According to rVV10, W3Al (Pm-3n) has a volume per atom of 15.8 Å³ per atom.
At the Tersoff (force field) level, 6H-SiC (P63mc) (started as P63mc) shows a volume per atom of 9.8 Å³ per atom. Measurements on it find a volume of 10.36 Å³/atom (6-layer polytype, diffraction).